Computed values

1. W2Co (#140): AM05 formation energy -0.02 eV per atom
2. Mg2Al2S3Te2 (#164), (0001) in-plane biaxial strain of -0.8%: HSE06+D3 average volume per atom 23.6 Å^3/atom
3. trititanium aluminide (#194): r²SCAN formation energy -0.31 eV per atom; vs lab value: formation enthalpy = -96 kJ/mol
4. HfIrCu (#63), (010) in-plane biaxial strain of -2.25%: r²SCAN average volume per atom 15.8 Å^3/atom
5. CaB2SiO6 (#148), (11-20) in-plane biaxial strain of +1%: MACE-MPA-0 (machine-learned potential) strain-induced change in total energy 1.719 meV atom⁻¹, average in-plane stress (σ_xx + σ_yy)/2 (tensile > 0) 2.797 GPa
6. Sn2PbSi5 (#111), under uniaxial strain of -1.5% in the [001] direction: r²SCAN softest optical mode frequency at q = 0 (negative if unstable) 59.30 1/cm
7. BeCd4Se5 (#160): PET-MAD-S 1.6 (machine-learned potential) (remark: without LO-TO splitting) ω_max(Γ) 534 1/cm
8. tungsten sulfoselenide (#187), 2/2 superlattice: PET-OMAD-S+D3(BJ) (machine-learned potential) mean phonon thermal conductivity κ_ph at a temperature of 300 K 68.97 W/mK, κ_lat ⊥ c at 300 K 101.8 W/mK, lattice thermal conductivity in the c direction at 300 K 3.347 W/mK, orientation-averaged phonon thermal conductivity at 300 K for isotopically pure material 80.81 W/mK
9. ordered Hf0.5Zr0.5Mo2 (#216): PET-OMat-S (machine-learned potential) average volume per atom 18.2 Å^3/atom
10. Ta4GaZnC2 (P-6m2): HSE (remark: doubtful: it includes the strain energy of another functional's geometry) formation energy -0.57 eV per atom
11. Pd5In2Cu (#139): HSE calculated bandgap 0.00 eV
12. CoIr3Sb4Te4 (#146), (0001) in-plane biaxial strain of -2.4%: HSE unit-cell parameter a 8.781 Å, unit-cell parameter c 11.20 Å, mass per unit volume 10.88 g cm⁻³, mean distance to the closest neighbouring atom 2.562 Å, minimum first-shell distance around Te 2.551 Å, longest Te bond length in the first coordination shell 2.771 Å
13. TaNi5 (#65), (001) in-plane biaxial strain of -2.25%: HSE density of electronic states g(E) within roughly 0.2 eV on either side of the Fermi level 0.452 states/eV per atom, strain-induced change in total energy 12.05 meV atom⁻¹, average in-plane stress (σ_xx + σ_yy)/2 (tensile > 0) -7.740 GPa
14. Sc3Pd2Au (#123): GGA-PBEsol formation energy -0.87 eV per atom
15. SnGe4C7 (#156): GGA-PBEsol density of electronic states g(E) within roughly 0.4 eV on either side of the Fermi level 0.171 states/eV per atom
16. FeTaF6 (Fm-3m): vdW-DF-cx density of electronic states g(E) within roughly 0.2 eV on either side of the Fermi level 0.607 states/eV per atom, spin polarisation near the Fermi level -100 %, max. atomic spin moment m_s 3.436 μB
17. LaY2LuO6 (#156): HSE06+BSE (remark: doubtful) E_b (lowest direct exciton) 0.544 eV, refractive index at 589 nm including excitonic effects 2.148
18. Hf2VSi2Ge (Cmmm): r²SCAN softest optical mode frequency at q = 0 (negative if unstable) -44.68 1/cm
19. ordered Mg0.25Cd0.75S0.75Se0.25 (#156): HSE calculated bandgap 2.01 eV
20. B1 quicklime: MACE-MPA-0+D3(BJ) (machine-learned potential) formation energy -3.25 eV per atom; vs lab value: formation enthalpy = -633.9 kJ/mol, or -3.2848 eV/atom (298 K)
21. ordered InP0.5As0.375Sb0.125 (#156): r2SCAN+rVV10 average volume per atom 27.6 Å^3/atom
22. MoIr5 (#65), external pressure of 4 GPa: HSE calculated bandgap 0.00 eV
23. ScAlN2 (P-4m2), at 4.5 GPa: PET-MAD-S 1.6 (machine-learned potential) mean phonon thermal conductivity κ_ph at a temperature of 300 K 94.52 W/mK, κ_lat ⊥ c at 300 K 107.6 W/mK, lattice thermal conductivity in the c direction at 300 K 68.37 W/mK, orientation-averaged phonon thermal conductivity at 300 K for isotopically pure material 94.59 W/mK
24. Sr2ZrAlO6 (#225): MACE-MPA-0 (machine-learned potential) Hill-averaged shear modulus G_H 68.72 GPa, E_Hill 178.0 GPa, elastic constant C11 259.0 GPa, elastic constant C12 87.66 GPa, elastic constant C44 59.28 GPa, Poisson's ratio from the Hill-averaged bulk and shear moduli 0.295